Simulation summary

YVO4 (I41/amd), temperature: 600; Boltzmann equation in PBEsol; mean lattice thermal conductivity at 600 K by the Boltzmann equation in PBEsol 4.21 W/(m K); lattice thermal conductivity in its worst direction at 600 K by the Boltzmann equation in PBEsol 3.68 W/(m K); ratio of the best direction's lattice thermal conductivity to the worst's at 600 K by the Boltzmann equation in PBEsol 1.43; mean width of the phonons, as a share of their frequency, at 600 K by the Boltzmann equation in PBEsol 4.63 %; share of the lattice thermal conductivity that is tunnelling between modes at 600 K by the Boltzmann equation in PBEsol 14.56 %
Na3CrF6 (P21/c); HSE06; calculated band gap 6.01 eV
linnaeite (Co3S4), gap: own, wavelength: 248, period: 100, width: 30, height: 150; Meep, on r2SCAN with the gap of VASP's r2SCAN+rVV10; wire-grid extinction ratio at 248 nm 20.4 dB; wire-grid transmittance at 248 nm 43 %
Al2 Ge1 O4 (Ama2); r²SCAN; shear modulus 36 GPa; Young's modulus 91 GPa
Hf1 N4 Zr2 (Cmcm); r²SCAN; shear modulus 119 GPa; Young's modulus 305 GPa
H2 Li3 O16 P4 V2 (P1); r2SCAN+U; volume 10.2 Å³/atom
delafossite CuGaO2; r2SCAN with independent particles and HSE06's gap, where absorption reaches 1 per μm (remark: by direct transitions alone, 2.00 eV above the indirect gap); photon energy at which absorption reaches 1 per μm 4.45 eV
zinc-blende CdTe (F-43m); r2SCAN+rVV10; lattice thermal conductivity along a at 300 K by the Boltzmann equation in r2SCAN 5.60 W/(m K); lattice thermal conductivity along b at 300 K by the Boltzmann equation in r2SCAN 5.60 W/(m K); lattice thermal conductivity along c at 300 K by the Boltzmann equation in r2SCAN 5.60 W/(m K); free path beyond which half of the heat is carried at 300 K by the Boltzmann equation in r2SCAN 165.0 nm; mean lattice thermal conductivity with one isotope of each element at 300 K by the Boltzmann equation in r2SCAN 5.74 W/(m K); share of the heat-carrying phonons' scattering that is by four-phonon collisions at 300 K by the Boltzmann equation in r2SCAN 35.0 %; vs experimental value: thermal conductivity = 7.5 W/(m K) (300 K), thermal conductivity = 0.06 W/(cm K) (300 K)
C2 Pt1 U2 (I4/mmm); r2SCAN, for the best-conducting or the mean polarisation (remark: above a zero of ε1 at 1.41 eV that is too damped to count); energy of the lowest plasmon for the best-conducting or the mean polarisation 16.76 eV
Ge1 Hf3 N1 (Cmcm); r²SCAN; coherence length without defects in r2SCAN 1051 nm; London penetration depth without defects 68 nm; product of λ and the phonons' mean square energy in r2SCAN 313 meV²; logarithmic mean energy of the phonons that couple in r2SCAN 18.9 meV
Nb3Sb (Pm-3n); r2SCAN, for the best-conducting or the mean polarisation (remark: above a zero of ε1 at 0.17 eV that is too damped to count); energy of the lowest plasmon for the best-conducting or the mean polarisation 20.69 eV
Ca2ZrO4 (Pbam); r²SCAN; volume 13.2 Å³/atom
As1 In1 Se1 (C2/m); vdW-DF-cx; density 5.86 g/cm³; energy above competing phases 63 meV/atom; states at Fermi level 0.10 per eV per atom
AgZn2AlTe4 (I-42m), temperature: 300; HSE06; lattice thermal conductivity in its best direction at 300 K by the Boltzmann equation in HSE06 4.95 W/(m K); mean lattice thermal conductivity with one isotope of each element at 300 K by the Boltzmann equation in HSE06 4.91 W/(m K); share of the heat-carrying phonons' scattering that is by four-phonon collisions at 300 K by the Boltzmann equation in HSE06 18.8 %; free path beyond which half of the heat is carried at 300 K by the Boltzmann equation in HSE06 163.6 nm; lattice thermal conductivity along a at 300 K by the Boltzmann equation in HSE06 4.95 W/(m K); lattice thermal conductivity along b at 300 K by the Boltzmann equation in HSE06 4.95 W/(m K)
In2 S9 Sb4 (P-3c1); AMSET without the carriers' screening of phonons (r2SCAN's bands fitted to HSE06's, with spin-orbit coupling); mobility of holes at 600 K by AMSET 15 cm²/(V s); peak power factor with holes at 600 K by AMSET 4.6 μW/(cm K²); Seebeck coefficient with 10¹⁹ holes per cm³ at 600 K by AMSET 314 μV/K; peak figure of merit with holes at 600 K for an assumed lattice 0.23; mobility of holes at 600 K by AMSET along the second-best axis 11 cm²/(V s); rate at which polar phonons scatter holes in the pure crystal at 600 K 180.2 per ps
Cd1 O4 Sr3 (R-3c); r²SCAN; volume 16.5 Å³/atom